Computed values

[rev-vdW-DF2] GaSe (space group C2/m, #12), free-standing 2D crystal, 1 layer: E_vac − E_CBM = 3.95 eV; vs measured: GaSe (phase not stated): electron affinity 3.35 eV
[DFT-PBEsol] stannite-type Cu2CdSnS4, Ca(Cu) center, 1 in 8: substitution energy E_sub = -2.00 eV
[optB88-vdW] ScZn2 (space group P6_3/mmc, #194), Mg(Zn) center (6-fold site), 1 in 24 (remark: doubtful: it includes the strain energy of another functional's geometry): substitution energy E_sub = 0.57 eV
[DFT-PBEsol] SrCaAg2, (110) film, about 11 Å thick: lattice parameter a = 5.307 Å, lattice parameter b = 7.420 Å, ⟨dNN⟩ = 3.033 Å, thickness excluding van der Waals radii = 8.312 Å
[TM] HfTi2SiO8 (space group Imm2, #44), (100) surface plane, 9.6 Å film (remark: doubtful: it includes the strain energy of another functional's geometry): surface energy γ = 1.09 J/m^2
[DFT-HSE06] RbH2OF (space group Pnma, #62): theoretical direct band gap = 7.353 eV
[DFT-r2SCAN] WCrFeAl (space group F-43m, #216), (110) surface plane, 4.1 Å film: magnetization M = 0.79 Bohr magnetons per atom
[DFT-r2SCAN] AuAg (space group P-6m2, #187), (11-20) surface plane, 5.7 Å film: density of electronic states g(E) within roughly 0.2 eV on either side of the Fermi level = 0.345 states/eV per atom
[PBEsol+DMFT] Nb2VS6 (space group Cm, #8): largest lasting magnetic moment of any d shell in the paramagnetic regime = 0.923 μB, largest equal-time local magnetic moment of any d shell = 1.951 μB, quasi-particle mass in units of the bare band mass = 1.569
[AM05] RuNiCu2Al4 (space group Amm2): density of electronic states g(E) within roughly 0.4 eV on either side of the Fermi level = 0.319 states/eV per atom
[DFT-r2SCAN] Ta2NbWRu2 (space group Cmmm): lattice parameter a = 4.467 Å, lattice parameter b = 13.56 Å, c = 3.185 Å
[MACE-MPA-0 (machine-learned potential)] ScNb2Rh9 (space group P4/mmm, #123): elastic stiffness coefficient c44 = 137.6 GPa, VRH Poisson's ratio = 0.280
[DFT-PBEsol] Li2SnO3 (space group Cmc2_1, #36), (100) surface plane, 15.1 Å film: E_vac − E_CBM = 3.96 eV
[r2SCAN+D3(BJ)] MgCd2Sn3O6 (space group P1, #1), S(O) center (next to 2 Cd and 2 Sn), 1 in 12: lattice parameter a = 5.641 Å, lattice parameter b = 5.473 Å, c = 7.622 Å, ⟨dNN⟩ (dopant site, 4-fold coordination) = 2.551 Å, atomic volume change ΔΩ/Ω0 = 4.665 %
[r2SCAN+SOC] Cu4GaP10 (space group R3m), neutral P vacancy (site 2 of 4), 30-atom cell: density of electronic states g(E) within roughly 0.4 eV on either side of the Fermi level = 0.232 states/eV per atom
[r2SCAN+rVV10] 1T-TiS2 (space group P-3m1), Co substituting for Ti, 1 in 9: lattice parameter a = 3.382 Å, c = 5.674 Å, ⟨dNN⟩ (dopant site, 6-fold coordination) = 2.312 Å, atomic volume change ΔΩ/Ω0 = -2.773 %
[DFT-HSE06] CaIn6Ga (space group P4/mmm, #123): density of electronic states g(E) within roughly 0.4 eV on either side of the Fermi level = 0.384 states/eV per atom
[DFT-HSE06] Ca3LaY3Te8 (space group R-3m, #166), neutral Va(Ca) center, 30-atom cell, from the pure elements (remark: doubtful: it includes the strain energy of another functional's geometry): formation energy E_f = 1.45 eV
[r2SCAN+rVV10] TiVCl6 (space group C2/m, #12), Ni(V) center, 1 in 4: total spin magnetic moment of the cell = 1 μB, largest local magnetic moment (spin contribution) = 2.236 μB
[DD-RSH-CAM] BiTaO4 (space group P-1), Pd substituting for Ta (site 1 of 2), 1 in 4 (remark: doubtful): theoretical largest gap near EF = 1.661 eV; vs measured: undoped BiTaO4 (P-1): band gap 3.06 eV (powder, UV-vis diffuse reflectance)
[DFT-PBEsol] Bi2AlGaO6 (space group Pcc2): theoretical bandgap = 2.03 eV
[DFT-PBEsol] CsLaTe2 (space group R3m): lowest optical phonon frequency at Γ (imaginary shown as negative) = 48.90 1/cm
[DFT-r2SCAN] Zr2GaC (space group R-3m, #166): density of electronic states g(E) within roughly 0.2 eV on either side of the Fermi level = 0.308 states/eV per atom, mean Fermi speed = 5.672 10⁵ m/s
[DFT-r2SCAN] ordered Hf0.25Zr1.75N2O (space group Imm2, #44): ΔH_mix relative to Hf2N2O (I4/mmm) and Zr2N2O (I4/mmm) = 0.355 meV per atom
[DFT-r2SCAN] Ga4AlBP6 (space group P3m1, #156): lattice parameter a = 3.762 Å, c = 18.51 Å
[DFT (LDA)] Sc4Pt2AuAg (space group R-3m, #166), (11-20) surface plane, 4.7 Å film (remark: doubtful: it includes the strain energy of another functional's geometry): surface energy γ = 1.48 J/m^2
[rVV10] NbV3Te8 (space group R-3m, #166), free-standing 2D crystal, 1 layer: energy of cleavage = 0.44 J/m^2
[HSE12] AgF (space group P6_3/mmc, #194), (10-10) surface plane, 10.6 Å film (remark: doubtful): E_vac − E_CBM = 4.81 eV
[DFT (LDA)] ordered Ga2.5Al0.5N2P (space group P3, #143), neutral Va(N) center (next to 1 Al and 3 Ga), 36-atom cell: theoretical largest gap near EF = 0.592 eV, theoretical E_gap (HOMO-LUMO) = 0.000 eV
[AM05] K3ReC4N4O2 (space group P-1, #2), neutral N(C) center (site 1 of 2), 28-atom cell: total spin magnetic moment of the cell = 1 μB, largest local magnetic moment (spin contribution) = 0.222 μB
[DFT-HSE06] LiCuIn2S4 (space group I-4, #82), neutral Va(Li) center, 40-atom cell: theoretical largest gap near EF = 2.017 eV, theoretical E_gap (HOMO-LUMO) = 0.000 eV
[DFT-r2SCAN] MgBe2P2 (space group P-3m1, #164), neutral Va(P) center, 45-atom cell, from the pure elements: formation energy E_f = 4.18 eV